Calculated properties

We ran B3LYP on BaNaP3O9 (P212121, orthorhombic) and found that its lattice constant a is 5.913 Å, its lattice constant b is 11.260 Å and its lattice constant c is 12.460 Å. When BaNaP3O9 (P212121) is measured, a = 5.785, b = 11.055, c = 12.278 Å (diffraction, on the paper's own axes).
We ran r2SCAN0 on SmK3As2S8 (C2/c, monoclinic) and found that its lattice constant a is 10.442 Å, its lattice constant b is 19.007 Å, its lattice constant c is 8.909 Å and its cell angle β is 117.20 degrees.
When chalcopyrite zinc germanium phosphide (I-42d, tetragonal) is calculated with r²SCAN, the elastic constant C44 is 71.1 GPa and the elastic constant C66 is 69.9 GPa.
When Sc3CrO6 (R-3) is calculated with SCAN, the net magnetic moment is 0.30 μB per atom.
We ran PBE+D3 on TaNi3 (P21/m) and found that its formation energy is -0.38 eV per atom.
When KInTe2O6 (Pnma, orthorhombic) (using the r²SCAN-relaxed structure) is calculated with G0W0 from HSE06, the theoretical least direct gap is 5.34 eV.
When calcite (calcium carbonate) is calculated with optB88-vdW, Reuss's bound, as under hydrostatic pressure, the bulk modulus is 78 GPa. Measurements on it find a bulk modulus of 76.8 GPa (calcite).
We ran GGA-PBE on NdPt2 (Fd-3m) and found that its formation energy is -1.04 eV per atom. As measured, it has a formation enthalpy of -293.8 kJ/mol (powder, direct synthesis calorimetry).
When tetragonal TlS (I4/mcm) is calculated with LAK, the lattice constant a is 8.089 Å and the lattice constant c is 7.041 Å. In experiments on it, a = 7.79, c = 6.79 Å (tetragonal).
We ran r2SCAN+D3 on zirconium dodecaboride (ZrB12) (Fm-3m, cubic) and found that its formation energy is -0.24 eV per atom.
When CuBa2TeO6 (C2/m, monoclinic) is calculated with BLYP (remark: it relaxed far from the starting structure; without LO-TO splitting), the highest zone-center phonon frequency is 604 cm⁻¹.
We ran r2SCAN+D3 on hcp Tc (P63/mmc) and found that its lattice constant a is 2.726 Å and its lattice constant c is 4.365 Å. As measured, it has a = 2.74, c = 4.398 Å (hcp, 298 K).
We ran r2SCAN, corrected for spin-orbit coupling on SnMgSrSe4 (Fdd2, orthorhombic) and found that its formation energy is -1.29 eV per atom.
We ran HSE06 on Ga4SnS7 (Pc) (on the r2SCAN structure) and found that its theoretical band gap is 3.25 eV. In experiments on it, the band gap is 3.1 eV (monoclinic).
When zinc-blende boron phosphide is calculated with HSE06, the volume is 11.6 Å³ per atom. Experiment gives it a volume of 11.68 Å³/atom (diffraction).
When barium manganese arsenide (BaMn2As2) (I4/mmm, tetragonal) is calculated with r2SCAN+D4, the theoretical band gap is 0.55 eV. When it is measured, the band gap is 0.86 eV (single crystal, infrared transmission).
We ran r2SCAN0 on antimony sulfobromide (SbSBr) (Pnma, orthorhombic) and found that its lattice constant a is 8.498 Å, its lattice constant b is 3.956 Å and its lattice constant c is 10.031 Å. Experiment gives SbSBr (Pnma) a = 8.2, b = 3.95, c = 9.7 Å (diffraction, on the paper's own axes).
When zinc phosphorus trisulfide (Zn2P2S6) (C2/m, monoclinic) is calculated with PBE0, the volume is 22.6 Å³ per atom.
We ran HSE06+D3 on trigonal lithium hexafluorozirconate and found that its formation energy is -3.59 eV per atom.
When Heusler SnTiRu2 is calculated with LDA, the volume is 14.7 Å³ per atom.
When A15 IrNb3 is calculated with MS2, the volume is 16.8 Å³ per atom. Experiment gives it a volume of 16.92 Å³/atom (diffraction).
When Tl3VS4 (I-43m) is calculated with PBE+U, the theoretical least direct gap is 2.08 eV. Measurements on it find a band gap of 1.8 eV.
When zircon-type ytterbium phosphate is calculated with r²SCAN, the formation energy is -3.08 eV per atom. Experimentally, it has a formation enthalpy of -1937 kJ/mol (powder, 298 K, oxide-melt drop solution calorimetry).
We ran HSE06+D3 on Bi2Ge3O9 (P63/m, hexagonal) and found that its formation energy is -1.57 eV per atom.
We ran PBE0 on L12 AlZr3 and found that its elastic constant C33 is 167 GPa, its elastic constant C44 is 73.1 GPa and its elastic constant C66 is 73.1 GPa.
When B2 cesium auride is calculated with HSE06, corrected for spin-orbit coupling, the theoretical band gap is 1.26 eV. When CsAu (Pm-3m) is measured, the band gap is 2.5 eV.
When goslarite (ZnSO4·7H2O) is calculated with revPBE, the elastic constant C33 is 19.5 GPa, the elastic constant C44 is 8.0 GPa and the elastic constant C66 is 14.0 GPa.
We ran r2SCAN+rVV10 on In4Ba5Te4S7 (Imm2, orthorhombic) and found that its volume is 31.6 Å³ per atom. In experiments on it, the volume is 31.43 Å³/atom (293 K, diffraction).
When Ti2GeC MAX phase is calculated with MS2, the bulk modulus is 170 GPa. Experimentally, it has a bulk modulus of 211 GPa (MAX phase).
We ran GGA-PBE on BN (F-43m) (remark: without LO-TO splitting) and found that its highest zone-center phonon frequency is 1027 cm⁻¹. In the lab, BN (F-43m) shows a highest zone-centre phonon of 1055 cm⁻¹ (zinc blende, UV Raman).
We ran LAK on Sr2Si5N8 (Pmn21, orthorhombic) and found that its lattice constant a is 5.723 Å, its lattice constant b is 6.850 Å and its lattice constant c is 9.352 Å.
When orthorhombic zinc monoarsenide is calculated with GGA-PBEsol, the volume is 19.0 Å³ per atom. As measured, ZnAs (Pbca) has a volume of 19.46 Å³/atom (100 K, diffraction).